Crystal; Space group; System; Functional; Remark; Result; experimental value
Heusler MnCo₂Si; Fm3̄m, #225; -; DFT (r2SCAN); -; "electronic density of states near the Fermi level (within about 0.2 eV) 0.282 states/eV per atom; mean carrier speed at the Fermi energy 5.671 10⁵ m/s; spin polarization near the Fermi level 99.24 %; largest on-site spin moment 3.079 μ_B"; ordered moment = 3.57 μB (Heusler, for Mn)
Hf4Ti2SiGeO16; P-4m2; -; DFT-PBEsol; -; theoretical band gap 3.8 eV; -
HfTi₂O₆; C2, #5; -; DFT (LDA); doubtful: it includes the strain energy of another functional's geometry; formation enthalpy -3.2 eV/atom; -
NbTi2W3N6; P3m1; -; DFT (r2SCAN); -; V/N 10 A^3/atom; -
Ba₂ZrSnO₆; P4/mmm, #123; -; rigid-ion Morse (force field); without LO-TO splitting; highest phonon wavenumber at q = 0 (without LO–TO splitting) 846 1/cm; -
BaPb3; R-3m; -1% uniaxial strain along [0001]; DFT (LDA); -; theoretical band gap 0.0 eV; unstrained BaPb3 (R-3m): band gap = 0 eV (a metal, no gap)
Ni; Fm-3m; -; DFT-PBEsol; -; "elastic stiffness constant C12 183.1 GPa; elastic stiffness constant C44 148.8 GPa; largest on-site spin moment 0.653 μ_B"; C12 = 147.3 GPa (single crystal, 293 K, adiabatic), C44 = 124.2 GPa (single crystal, 298 K), ordered moment = 0.6 μB (for Ni, reduced to saturation at 0 K)
Co3Cu3Sb2; P4mm; -; DFT-PBEsol; -; "electronic density of states near the Fermi level (within about 0.2 eV) 0.866 states/eV per atom; spin polarization near the Fermi level -11.59 %; largest on-site spin moment 0.917 μ_B"; -
rock-salt SiC; -; +3.6% uniaxial strain along [111]; DFT-PBEsol; -; "electronic density of states near the Fermi level (within about 0.2 eV) 0.161 states/eV per atom; mean carrier speed at the Fermi energy 5.978 10⁵ m/s; elastic strain energy 22.23 meV atom⁻¹; uniaxial normal stress (compression negative) 22.63 GPa"; -
Ni₂H; R3̄m, #166; -; BLYP; -; "electronic density of states near the Fermi level (within about 0.2 eV) 1.146 states/eV per atom; mean carrier speed at the Fermi energy 2.146 10⁵ m/s; spin polarization near the Fermi level -49.62 %; largest on-site spin moment 0.189 μ_B"; -
SnGe₅C₂; P3m1, #156; -; DFT (LDA); doubtful: it includes the strain energy of another functional's geometry; formation enthalpy 0.5 eV/atom; -
Na2MnF6; Fm-3m; -; MACE-MPA-0 (machine-learned potential); -; frequency of the lowest Γ-point optical mode (negative values denote imaginary frequencies) -122.0 1/cm; -
InGa3P3As; P3m1; -; PET-OMat-S (machine-learned potential); -; formation enthalpy -0.3 eV/atom; -
Hg₆SeTe₅; P3̄m1, #164; -; PET-MAD-S 1.6 (machine-learned potential); -; formation enthalpy -0.1 eV/atom; -
HfTaC₂; P4̄m2, #115; -1% biaxial strain in the (100) plane; DFT-PBE; -; "electronic density of states near the Fermi level (within about 0.2 eV) 0.326 states/eV per atom; mean carrier speed at the Fermi energy 6.044 10⁵ m/s"; -
B2 TiZn; Pm3̄m, #221; started as Pmma; MACE-MPA-0 (machine-learned potential); -; "G_Hill 53.89 GPa; isotropic Young's modulus in the Voigt–Reuss–Hill (VRH) scheme 138.6 GPa; elastic stiffness constant C11 132.0 GPa; elastic stiffness constant C12 95.62 GPa; elastic stiffness constant C44 107.0 GPa; total energy with respect to the CsCl structure type 0.00 meV atom⁻¹"; -